orthorhombic TiSiO₄ (Cmmm) was studied in r2SCAN meta-GGA, where its E_form equals -3.0 eV/atom.
Within SevenNet-l3i5 (machine-learned potential), trigonal B₆P₂AsSb₃ (P3m1) (remark: without LO-TO splitting) is found to have a maximum zone-center phonon frequency (no LO-TO splitting) of 749 1/cm.
Within r2SCAN meta-GGA, monoclinic Mn₂P₂O₇ (C2/m) (cell parameters taken from Co₂P₂O₇) is found to have a net magnetization of 0.9 Bohr magnetons per atom.
Within GGA-PBEsol, Fe2PbSi (P4/mmm) (remark: doubtful: the cell is unstable against strain in DFT) is found to have a C11 of 171.4 GPa, a C12 of 75.72 GPa, a C13 of 38.11 GPa, a C33 of 141.7 GPa and a C44 of -30.46 GPa.
cubic Rb₂SeI₆ (Fm3̄m) was studied in GGA-PBEsol (remark: without LO-TO splitting), where its maximum zone-center phonon frequency (no LO-TO splitting) equals 187 1/cm.
Within BLYP+D3, trigonal BiSBr (P3m1) is found to have a volume per atom of 31 Å³/atom. Measurements on BiSBr (Pnma) find a volume of 26.00 Å³/atom (diffraction).
Within HSE06+BSE, cubic NbKO₃ (uniaxially strained by +1% along [001]) is found to have an optical reflectivity at a wavelength of 589 nm of 20.40 % and a refractive index n (λ = 589 nm) of 2.648. In experiments on unstrained NbKO3 (amorphous), the refractive index is 2.119 (barrier layer amorphised by He ion implantation, waveguide mode profiling).
monoclinic tungsten titanium vanadium oxide (WTiV₂O₈) (Cm) was studied in GGA-PBEsol, where its net magnetization equals 0.3 Bohr magnetons per atom.
Within GGA-PBEsol, tetragonal Sc₂BeSiN₄ (I4̄2m) is found to have a static dielectric constant of 15.
Within PET-OMat-S (machine-learned potential), monoclinic platinum thallium selenide (PtTlSe) (C2/m) is found to have an arithmetic mean of the Voigt and Reuss shear moduli of 7.14 GPa, a Young's modulus E in the Hill approximation of 18.90 GPa, a VRH Poisson's ratio of 0.324, a speed of sound (longitudinal, polycrystalline) of 1.680 km s⁻¹, a shear sound speed (polycrystalline) of 0.857 km s⁻¹ and an elastic Debye temperature θ_D of 95.00 K.
Within PBEsol+SOC, rhombohedral sodium neodymium oxide (NaNdO₂) (R3̄m) is found to have a net magnetization of 0.7 Bohr magnetons per atom.
cubic intermetallic TaPtCoZn (F4̄3m) was studied in BLYP (remark: not the ground state; doubtful: it includes the strain energy of another functional's geometry), where its E_form equals -0.2 eV/atom.